Calculated properties

ordered Ge0.375Si0.625 in Amm2, neutral H interstitial (H(i)), 32-atom simulation cell, Si-rich chemical potentials by r²SCAN → formation energy 1.63 eV
GeSc2SeTe3 in Imm2 by PBEsol (remark: doubtful: the gap is so narrow that the bands may be crossed or inverted) → calculated band gap 0.13 eV
Na2Bi2SO3 in Imm2 by MACE-MPA-0 (machine-learned potential) → formation energy -1.24 eV/atom
SSeTeZn3(11-20) surface in P3m1, 8.1 Å thick by PBEsol → mean distance to the nearest neighbour 2.371 Å, distance between the film's outermost nuclei 7.002 Å, shortest distance between two atoms 2.254 Å
K2NbO6Ta in P4/mmm by AM05 → volume 12.8 Å³/atom
ordered CdS0.5Te0.5 in R3m by rSCAN → calculated band gap 0.38 eV
zinc-blende AlN by PBE+D3(BJ) (remark: doubtful: it includes the strain energy of another functional's geometry) → formation energy -1.51 eV/atom; vs lab value: AlN (P63mc): formation enthalpy -318 kJ/mol, or -1.65 eV/atom (298 K, Kubaschewski thermochemical tables)
Ni in Fm-3m by PBE → volume 11.0 Å³/atom; vs lab value: volume 10.94 Å³/atom (293 K, diffraction)
antiperovskite ClLi3O, Se replacing Cl (SeCl), 1 out of 8 by PBEsol → net spin moment of the cell 0.983 μB, largest spin moment on one atom 0.243 μB
Heusler AlRu2Ti(1 1 0) surface in Fm-3m, 6.4 Å thick by r²SCAN → work function 4.62 eV
CdI2-type PtSe2 by PBE+D3(BJ) → lattice constant a 3.772 Å, lattice constant c 4.820 Å, density 9.871 g/cm³, mean distance to the nearest neighbour 2.526 Å, mean spacing of the layers 4.819 Å; vs lab value: a = 3.724, c = 5.062 Å (trigonal, C6), density 9.53 g/cm³
Co2NiSi6(1 0 0) surface in Immm, 5.6 Å thick by LDA (remark: doubtful: it includes the strain energy of another functional's geometry) → surface energy 2.03 J/m2